DFT results

Compound; Space group; System; Functional; Remark; Result
Mg2Zn; Ibam; -; r²SCAN; -; total magnetic moment per atom 0.0 Bohr magnetons per atom
TiCoP (112); Pnma, No. 62; ISPIN = 1; r²SCAN; -; γ_surf 2.3 J/m²
NaAl3Si2F18; P-3m1, No. 164; -; r²SCAN; -; heat of formation -3.6 eV atom⁻¹
Na3Pd13Si2; P4/mmm; -; r²SCAN; the magnetic order is undecided; "maximum on-site magnetic moment 0.25 μB; μ_0M_s 0.05 T; magnitude of the spin polarisation of the Fermi-level density of states 28 %; FM stabilisation energy against the most favourable competing order 0.0 meV per magnetic atom"
Ca5AlSiSb (100); Ima2, No. 46; -; r²SCAN; -; γ_surf 0.6 J/m²
Sr2Ru2O7; Cmc21, No. 36; -; r²SCAN; -; "ρ_calc 5.74 g/cm³; ΔE vs. competing phases 28 meV atom⁻¹; cohesive energy 5.22 eV atom⁻¹"
Y5Ta2O12; C2/m, No. 12; -; r²SCAN; -; computed band-gap energy 0.0 eV
Co3WN4; I-42m, No. 121; -; r²SCAN; -; "maximum on-site magnetic moment 1.96 μB; μ_0M_s 0.00 T"
K7NaSn8O12; R3, No. 146; pH: 7; a Pourbaix diagram (r2SCAN, with tabulated energies of ions and oxides); -; "thermodynamic driving force for aqueous decomposition at pH 7 and a potential of 1.23 V 1.17 eV atom⁻¹; fraction of non-O, non-H atoms dissolved or released as gas at pH 7 and 1.23 V 50 %; volume ratio of oxygen-containing solid products to the parent phase at pH 7 and 1.23 V 0.5"
SnTe3; C2/m, No. 12; -; r2SCAN+rVV10; -; heat of formation -0.1 eV atom⁻¹
Ga3AlO6; R3, No. 146; -; r²SCAN; -; total magnetic moment per atom 0.0 Bohr magnetons per atom
K2HgSe2; C2/m, No. 12; -; r2SCAN+rVV10; -; computed smallest direct gap 2.47 eV
RbBaSrYTi4O12; P2/c, No. 13; -; r²SCAN; -; "self-trapping energy of the electron polaron 0.83 eV; electron polaron level below the CBM 1.97 eV; depth of the small electron polaron state localised on titanium 1.97 eV"
La2Hf2O5S2; I4/mmm, No. 139; -; the study of doping limits (r2SCAN, against HSE06's band edges); -; "n-type doping limit below the conduction band minimum -0.67 eV; E_F − E_V at the p-type doping limit 0.72 eV"
GaAlN2; F-43m; -; r²SCAN; -; total magnetic moment per atom 0.0 Bohr magnetons per atom
Ir3Ge7; Im-3m, No. 229; -; r²SCAN; -; "weighted surface energy γ̄ (Wulff shape) 0.94 J/m²; flatness of the equilibrium crystal shape 1; elongation of the equilibrium crystal shape 1; sphericity Ψ of the equilibrium particle shape 0.95; energy of formation for a particle 5 nanometres in size -0.111 eV atom⁻¹"